MgZrWO6 (space group P4_2nm) was studied in DFT-r2SCAN, where its shear modulus μ equals 89.8 GPa, its tensile modulus equals 231 GPa, its negative ratio of transverse to axial strain equals 0.29, its ρ equals 6.28 g/cc, its bulk modulus (K) equals 179 GPa and its universal anisotropy index (5G_V/GR + KV/KR − 6) equals 1.2.
Co2SnP (space group Pmmn) was studied in DFT-r2SCAN, where its shear modulus μ equals 83.9 GPa, its tensile modulus equals 215 GPa, its negative ratio of transverse to axial strain equals 0.28, its ρ equals 8.06 g/cc, its bulk modulus (K) equals 163 GPa and its universal anisotropy index (5G_V/GR + KV/KR − 6) equals 0.18.
Ba2VSe3F2 (space group Pnma) was studied in DFT-r2SCAN, where its shear modulus μ equals 20.0 GPa, its tensile modulus equals 51.7 GPa, its negative ratio of transverse to axial strain equals 0.29, its ρ equals 5.02 g/cc, its bulk modulus (K) equals 40.5 GPa and its universal anisotropy index (5G_V/GR + KV/KR − 6) equals 0.33.
Pd6Zn2Si (space group P-62m) was studied in DFT-r2SCAN, where its shear modulus μ equals 32.3 GPa, its tensile modulus equals 90.8 GPa, its negative ratio of transverse to axial strain equals 0.41, its ρ equals 10.3 g/cc, its bulk modulus (K) equals 159 GPa and its universal anisotropy index (5G_V/GR + KV/KR − 6) equals 2.0.
Hf2Rh3Sn (space group P-3m1) was studied in DFT-r2SCAN, where its shear modulus μ equals 27.2 GPa, its tensile modulus equals 77.7 GPa, its negative ratio of transverse to axial strain equals 0.43, its ρ equals 12.7 g/cc, its bulk modulus (K) equals 178 GPa and its universal anisotropy index (5G_V/GR + KV/KR − 6) equals 5.1.
Within DFT-r2SCAN, MgHfCoIr (space group F-43m) is found to have a shear modulus μ of 71.3 GPa, a tensile modulus of 185 GPa, a negative ratio of transverse to axial strain of 0.30, a ρ of 12.2 g/cc, a bulk modulus (K) of 154 GPa and a universal anisotropy index (5G_V/GR + KV/KR − 6) of 0.26.
YTe2Se (space group Cmcm) was studied in r²SCAN+rVV10, where its shear modulus μ equals 26.8 GPa, its tensile modulus equals 68.2 GPa, its negative ratio of transverse to axial strain equals 0.27, its ρ equals 6.31 g/cc, its bulk modulus (K) equals 44.3 GPa and its universal anisotropy index (5G_V/GR + KV/KR − 6) equals 2.2.
Within DFT-r2SCAN, Sc6CoRh2 (space group Fmmm) is found to have a shear modulus μ of 39.0 GPa, a tensile modulus of 99.2 GPa, a negative ratio of transverse to axial strain of 0.27, a ρ of 5.05 g/cc, a bulk modulus (K) of 67.1 GPa and a universal anisotropy index (5G_V/GR + KV/KR − 6) of 1.1.
Sc4MoAl3 (space group I4/mmm) was studied in DFT-r2SCAN, where its shear modulus μ equals 56.7 GPa, its tensile modulus equals 141 GPa, its negative ratio of transverse to axial strain equals 0.25, its ρ equals 3.88 g/cc, its bulk modulus (K) equals 92.4 GPa and its universal anisotropy index (5G_V/GR + KV/KR − 6) equals 1.3.
Measurements on Gd2SiO5 (P21/c) find a density of 6.71 g/cm³ (298 K, Ce-activated). Within DFT-r2SCAN, gadolinium oxyorthosilicate (space group C2/c) is found to have a shear modulus μ of 57.3 GPa, a tensile modulus of 141 GPa, a negative ratio of transverse to axial strain of 0.23, a ρ of 6.32 g/cc, a bulk modulus (K) of 83.5 GPa and a universal anisotropy index (5G_V/GR + KV/KR − 6) of 0.64.
Within DFT-r2SCAN, LaYNiPd (space group Amm2) is found to have a shear modulus μ of 23.4 GPa, a tensile modulus of 63.5 GPa, a negative ratio of transverse to axial strain of 0.36, a ρ of 7.19 g/cc, a bulk modulus (K) of 74.6 GPa and a universal anisotropy index (5G_V/GR + KV/KR − 6) of 0.45.
Within DFT-r2SCAN, SrMgPdSn2 (space group P4/nmm) is found to have a shear modulus μ of 27.6 GPa, a tensile modulus of 71.6 GPa, a negative ratio of transverse to axial strain of 0.30, a ρ of 5.96 g/cc, a bulk modulus (K) of 58.3 GPa and a universal anisotropy index (5G_V/GR + KV/KR − 6) of 0.29.
NiV3(PO4)4 (space group Pm) was studied in r²SCAN+U, where its shear modulus μ equals 54.6 GPa, its tensile modulus equals 129 GPa, its negative ratio of transverse to axial strain equals 0.18, its ρ equals 3.63 g/cc, its bulk modulus (K) equals 67.8 GPa and its universal anisotropy index (5G_V/GR + KV/KR − 6) equals 0.42.
Within r²SCAN+U, GeV3O9 (space group Cc) is found to have a shear modulus μ of 32.3 GPa, a tensile modulus of 80.0 GPa, a negative ratio of transverse to axial strain of 0.24, a ρ of 3.24 g/cc, a bulk modulus (K) of 48.9 GPa and a universal anisotropy index (5G_V/GR + KV/KR − 6) of 0.89.
Experimentally, SrZrO3 (Pnma) has a Young's modulus of 170 GPa (perovskite), a Poisson's ratio of 0.25, a density of 5.48 g/cm³ and a bulk modulus of 157 GPa (powder, quoted from McKnight et al. and Knight and Bull). Within DFT-r2SCAN, orthorhombic perovskite strontium zirconate (space group Pnma) is found to have a shear modulus μ of 89.7 GPa, a tensile modulus of 227 GPa, a negative ratio of transverse to axial strain of 0.26, a ρ of 5.43 g/cc, a bulk modulus (K) of 160 GPa and a universal anisotropy index (5G_V/GR + KV/KR − 6) of 0.03.
Within DFT-r2SCAN, Ni3In7 (space group Im-3m) is found to have a shear modulus μ of 47.8 GPa, a tensile modulus of 121 GPa, a negative ratio of transverse to axial strain of 0.27, a ρ of 8.39 g/cc, a bulk modulus (K) of 87.8 GPa and a universal anisotropy index (5G_V/GR + KV/KR − 6) of 0.17.
SrPdSn2 (space group Cmcm) was studied in DFT-r2SCAN, where its shear modulus μ equals 25.9 GPa, its tensile modulus equals 68.1 GPa, its negative ratio of transverse to axial strain equals 0.32, its ρ equals 6.81 g/cc, its bulk modulus (K) equals 60.0 GPa and its universal anisotropy index (5G_V/GR + KV/KR − 6) equals 0.38.
Within DFT-r2SCAN, SrTaNbIr2 (space group I-4m2) is found to have a shear modulus μ of 58.5 GPa, a tensile modulus of 154 GPa, a negative ratio of transverse to axial strain of 0.32, a ρ of 11.6 g/cc, a bulk modulus (K) of 139 GPa and a universal anisotropy index (5G_V/GR + KV/KR − 6) of 0.19.
Within DFT-r2SCAN, Hf2N2S (space group P-3m1) is found to have a shear modulus μ of 88.2 GPa, a tensile modulus of 227 GPa, a negative ratio of transverse to axial strain of 0.29, a ρ of 9.73 g/cc, a bulk modulus (K) of 177 GPa and a universal anisotropy index (5G_V/GR + KV/KR − 6) of 0.49.
ScIn2S4 (space group Imma) was studied in DFT-r2SCAN, where its shear modulus μ equals 17.1 GPa, its tensile modulus equals 47.1 GPa, its negative ratio of transverse to axial strain equals 0.38, its ρ equals 4.09 g/cc, its bulk modulus (K) equals 62.5 GPa and its universal anisotropy index (5G_V/GR + KV/KR − 6) equals 0.53.
ZrPd6Ga (space group P4/mmm) was studied in DFT-r2SCAN, where its shear modulus μ equals 68.5 GPa, its tensile modulus equals 182 GPa, its negative ratio of transverse to axial strain equals 0.33, its ρ equals 10.8 g/cc, its bulk modulus (K) equals 179 GPa and its universal anisotropy index (5G_V/GR + KV/KR − 6) equals 0.62.
Within DFT-r2SCAN, YZr2Ni (space group P4mm) is found to have a shear modulus μ of 36.9 GPa, a tensile modulus of 96.4 GPa, a negative ratio of transverse to axial strain of 0.31, a ρ of 6.29 g/cc, a bulk modulus (K) of 82.5 GPa and a universal anisotropy index (5G_V/GR + KV/KR − 6) of 0.58.
Within DFT-r2SCAN, CoSe5 (space group P2/m) is found to have a shear modulus μ of 31.2 GPa, a tensile modulus of 76.9 GPa, a negative ratio of transverse to axial strain of 0.23, a ρ of 5.94 g/cc, a bulk modulus (K) of 43.0 GPa and a universal anisotropy index (5G_V/GR + KV/KR − 6) of 0.83.
La3Ir2Ga4 (space group C2/m) was studied in DFT-r2SCAN, where its shear modulus μ equals 28.1 GPa, its tensile modulus equals 75.2 GPa, its negative ratio of transverse to axial strain equals 0.34, its ρ equals 8.82 g/cc, its bulk modulus (K) equals 71.4 GPa and its universal anisotropy index (5G_V/GR + KV/KR − 6) equals 0.65.
Experimentally, CaAs3 (P-1) has a density of 4.78 g/cm³ (CaP3 type, X-ray density, X-ray diffraction). Within DFT-r2SCAN, CaAs3 (space group P-1) is found to have a shear modulus μ of 28.1 GPa, a tensile modulus of 69.9 GPa, a negative ratio of transverse to axial strain of 0.25, a ρ of 4.69 g/cc, a bulk modulus (K) of 45.2 GPa and a universal anisotropy index (5G_V/GR + KV/KR − 6) of 1.8.
CrFe2Ni (space group I4/mmm) was studied in DFT-r2SCAN, where its shear modulus μ equals 90.9 GPa, its tensile modulus equals 228 GPa, its negative ratio of transverse to axial strain equals 0.26, its ρ equals 7.86 g/cc, its bulk modulus (K) equals 155 GPa and its universal anisotropy index (5G_V/GR + KV/KR − 6) equals 1.9.
Within DFT-r2SCAN, α-samarium metaborate is found to have a shear modulus μ of 54.9 GPa, a tensile modulus of 145 GPa, a negative ratio of transverse to axial strain of 0.32, a ρ of 4.68 g/cc, a bulk modulus (K) of 128 GPa and a universal anisotropy index (5G_V/GR + KV/KR − 6) of 5.7.
Within r²SCAN+U, Mn2FeSnO6 (space group P1) is found to have a shear modulus μ of 72.4 GPa, a tensile modulus of 192 GPa, a negative ratio of transverse to axial strain of 0.32, a ρ of 5.71 g/cc, a bulk modulus (K) of 177 GPa and a universal anisotropy index (5G_V/GR + KV/KR − 6) of 0.26.
TiAl12 (space group Im-3) was studied in DFT-r2SCAN, where its shear modulus μ equals 26.6 GPa, its tensile modulus equals 72.3 GPa, its negative ratio of transverse to axial strain equals 0.36, its ρ equals 2.81 g/cc, its bulk modulus (K) equals 84.3 GPa and its universal anisotropy index (5G_V/GR + KV/KR − 6) equals 0.37.
Within DFT-r2SCAN, MgCu4ZnIn2 (space group P4/mmm) is found to have a shear modulus μ of 38.7 GPa, a tensile modulus of 103 GPa, a negative ratio of transverse to axial strain of 0.33, a ρ of 7.91 g/cc, a bulk modulus (K) of 102 GPa and a universal anisotropy index (5G_V/GR + KV/KR − 6) of 3.6.
Within r²SCAN+rVV10, C28H8F10S4 (space group P-1) is found to have a shear modulus μ of 6.4 GPa, a tensile modulus of 17.0 GPa, a negative ratio of transverse to axial strain of 0.33, a ρ of 1.93 g/cc, a bulk modulus (K) of 14.8 GPa and a universal anisotropy index (5G_V/GR + KV/KR − 6) of 8.1.
Cd2P3I (space group C2/c) was studied in DFT-r2SCAN, where its shear modulus μ equals 28.8 GPa, its tensile modulus equals 73.0 GPa, its negative ratio of transverse to axial strain equals 0.27, its ρ equals 5.07 g/cc, its bulk modulus (K) equals 51.3 GPa and its universal anisotropy index (5G_V/GR + KV/KR − 6) equals 0.22.